We ran r2SCAN+rVV10 on orthorhombic C7NClF4 (Pca2_1) and found that its volume is 13.2 Å³ per atom. As measured, it has a volume of 14.17 Å³/atom (180 K, diffraction).
When rhombohedral CaSc(BO3)2 (R-3) is calculated with r2SCAN meta-GGA, the absorption of a small sphere in water (400 to 700 nm) is 4.5 μm²/μm³ and the absorption of a small sphere in water (700 to 1350 nm) is 11 μm²/μm³.